DFT results

- β-Li3N: DFT (PBE) ΔH_f -0.4 eV per atom; vs experimental value: Li3N (P6/mmm): formation enthalpy = -164.6 kJ/mol (298 K)
- tetragonal Cu3S2 (P-4m2): r2SCAN meta-GGA net magnetic moment μ 0.0 μ_B/atom
- AlB2-type TiB2 (P6/mmm), ISPIN = 1: r2SCAN meta-GGA shear modulus G 266 GPa, Young's modulus (Y) 596 GPa; vs experimental value: TiB2 (P6/mmm): shear modulus = 241 GPa (ceramic, ultrasonic velocity), Young's modulus = 550 GPa (ceramic, sintered)
- orthorhombic YNiAl3 (Pnma): r2SCAN meta-GGA ρ_calc 4.38 g/cc, energy relative to competing phases -2 meV atom⁻¹, atomization energy per atom 4.54 eV per atom, D(E_F) 0.37 per eV per atom
- rhombohedral CsCd4Sb3 (R-3m): r²SCAN+rVV10 ΔH_f -0.3 eV per atom
- CrOsO4 (Pnc2): r2SCAN meta-GGA ΔH_f -1.7 eV per atom
- LiCrVCl6 (Fdd2): DFT (PBE) maximum local magnetic moment 2.98 μ_B, saturation magnetization 0.35 T, ferromagnetic stabilization energy relative to the lowest competing magnetic order 14 meV per magnetic atom
- monoclinic La2CuAuSe4 (P2/c): DFT (PBEsol) ρ_calc 7.59 g/cc
- monoclinic CuTi2O5 (C2/m): r2SCAN meta-GGA maximum local magnetic moment 0.57 μ_B
- monoclinic Cr2VWO8 (C2/m): r²SCAN+U fit to orders spin stiffness D (fit to magnetic orderings) 35 meV Å²
- hexagonal Li2Se (P63/mmc): r²SCAN+D4 average volume per atom 18 A^3/atom; vs experimental value: Li2Se (Fm-3m): volume = 18.05 Å³/atom (diffraction)
- monoclinic LiBO2: r2SCAN meta-GGA calculated energy gap 6.2 eV; vs experimental value: optical gap = 7.56 eV (vacuum-UV transmission cutoff)
- orthorhombic BaGdTe2I (Pnma): r²SCAN+rVV10 net magnetic moment μ 0.0 μ_B/atom
- monoclinic PNH3Cl3 (Cm): r²SCAN+D4 ΔH_f -0.6 eV per atom
- tetragonal HgO (I41/acd): HSE06 hybrid DFT calculated minimum direct band gap 2.76 eV
- tetragonal MgTiNi2Sb2 (I-42d): r2SCAN meta-GGA average volume per atom 18 A^3/atom
- Cs3GdS6 (R32): DFT (PBE) ΔH_f -1.1 eV per atom
- monoclinic Li3BO3 (Cc): r2SCAN meta-GGA ρ_calc 2.13 g/cc, energy relative to competing phases 42 meV atom⁻¹, atomization energy per atom 5.16 eV per atom
- monoclinic CaBiMn2O6 (P21/m): r2SCAN meta-GGA maximum local magnetic moment 3.01 μ_B, saturation magnetization 0.74 T, unsigned degree of spin polarisation at E_F 100 %, ferromagnetic stabilization energy relative to the lowest competing magnetic order 21 meV per magnetic atom
- orthorhombic SmPd3Tl5 (Amm2): r2SCAN meta-GGA (remark: 4f moments left out) net magnetic moment μ 0.0 μ_B/atom
- NbCoSi (Pnma): the RPA on formation and cohesion (on PBEsol's orbitals) (remark: from ferromagnetic hcp Co) random-phase-approximation (RPA) formation energy -0.70 eV per atom
- monoclinic NbVOCl5 (Cc): DFT (PBE) ΔH_f -1.5 eV per atom
- rhombohedral LiTi2V2O6 (R-3): r2SCAN meta-GGA ΔH_f -2.8 eV per atom
- orthorhombic K2PtTe2 (Immm): r²SCAN+rVV10 net magnetic moment μ 0.0 μ_B/atom